First-principles data

Compound, Symmetry, System, Functional, Remark, Result, measured
Zn₃Ta₂O₈, "C2/c, no. 15", "lutetium incorporated on the tantalum sublattice (LuTa), substitution level 1/4", mTASK, -, calculated maximum gap around the Fermi energy 4.808 eV; calculated highest occupied to lowest unoccupied eigenvalue gap 0.000 eV, "undoped Zn3Ta2O8 (C2/c): band gap 4.5 eV (powder, UV-Vis diffuse reflectance)"
Ga₇PAs₆, "Cm, no. 8", "neutral vacancy on the gallium sublattice (VGa) (site 6 of 7), 42-atom supercell", DFT (r2SCAN), "doubtful: the moment doesn't fit the electron count, so bands are partly filled on this k-mesh", calculated maximum gap around the Fermi energy 0.953 eV; calculated highest occupied to lowest unoccupied eigenvalue gap 0.000 eV, -
BaYCuTe₃, "Cmcm, no. 63", -, hybrid DFT (HSE06), -, calculated maximum gap around the Fermi energy 1.233 eV; calculated highest occupied to lowest unoccupied eigenvalue gap 1.233 eV, -
BeSnPAs, "Cc, no. 9", "aluminum incorporated on the beryllium sublattice (AlBe), substitution level 1/8", vdW-DF-cx, -, calculated maximum gap around the Fermi energy 0.721 eV; calculated highest occupied to lowest unoccupied eigenvalue gap 0.000 eV, -
HgZn₅S₄Se₂, "P1, no. 1", "neutral mercury antisite on the sulfur site (HgS) (site 1 of 4), 24-atom supercell", rMGGAC, -, calculated maximum gap around the Fermi energy 0.952 eV; calculated highest occupied to lowest unoccupied eigenvalue gap 0.105 eV, -
InGaAlAs₃, "P3m1, no. 156", "neutral vacancy on the aluminum sublattice (VAl), 24-atom supercell", r2SCAN+D3(BJ), -, calculated maximum gap around the Fermi energy 0.536 eV; calculated highest occupied to lowest unoccupied eigenvalue gap 0.000 eV, -
LaTa3O9, Pnma, "neutral O vacancy (site 4 of 6), 52-atom cell", r2SCAN+rVV10, -, calculated maximum gap around the Fermi energy 2.670 eV; calculated highest occupied to lowest unoccupied eigenvalue gap 0.366 eV, undoped LaTa3O9 (perovskite): band gap 3.87 eV
Sc₃InAl₂N₆, "Pm, no. 6", "calcium incorporated on the scandium sublattice (CaSc) (site 2 of 3), substitution level 1/12", DFT (PBEsol), -, calculated maximum gap around the Fermi energy 1.167 eV; calculated highest occupied to lowest unoccupied eigenvalue gap 0.000 eV, -
Cd₇STe₆, "R3m, no. 160", "neutral vacancy on the tellurium sublattice (VTe) (site 6 of 6), 42-atom supercell", DFT (r2SCAN), -, calculated maximum gap around the Fermi energy 1.051 eV; calculated highest occupied to lowest unoccupied eigenvalue gap 1.051 eV, -
ordered Hf₀.₅Zr₀.₅SSe, -, two-dimensional structure, hybrid DFT (HSE06), -, calculated maximum gap around the Fermi energy 1.607 eV; calculated highest occupied to lowest unoccupied eigenvalue gap 1.607 eV, -
ZnAs₂F₁₂, "P-1, no. 2", "oxygen incorporated on the fluorine sublattice (OF) (site 6 of 6), substitution level 1/36", r2SCAN+D3(BJ), doubtful, calculated maximum gap around the Fermi energy 2.105 eV, -
Ba₂BO₃Br, "P-3m1, no. 164", "gallium incorporated on the boron sublattice (GaB), substitution level 1/6", AM05, -, calculated maximum gap around the Fermi energy 3.444 eV; calculated highest occupied to lowest unoccupied eigenvalue gap 3.444 eV, -
BeHgZnS₃, "Imm2, no. 44", "arsenic incorporated on the sulfur sublattice (AsS) (next to 2 Be), substitution level 1/15", PBEsol0, doubtful, calculated maximum gap around the Fermi energy 1.417 eV, -
SnO, "Pca2₁, no. 29", -, DD-PBE0, -, calculated maximum gap around the Fermi energy 2.431 eV; calculated highest occupied to lowest unoccupied eigenvalue gap 2.431 eV, "SnO (P4/nmm): band gap 0.7 eV (indirect, optical absorption)"
Cd4AsSe2I, I-42m, "Te substituting for Se, 1 in 8", DFT (LDA), -, calculated maximum gap around the Fermi energy 0.288 eV; calculated highest occupied to lowest unoccupied eigenvalue gap 0.288 eV, -
CdZn₂O₃, "Cc, no. 9", "nitrogen incorporated on the oxygen sublattice (NO) (site 1 of 3), substitution level 1/18", DFT (r2SCAN), -, calculated maximum gap around the Fermi energy 0.335 eV; calculated highest occupied to lowest unoccupied eigenvalue gap 0.335 eV, -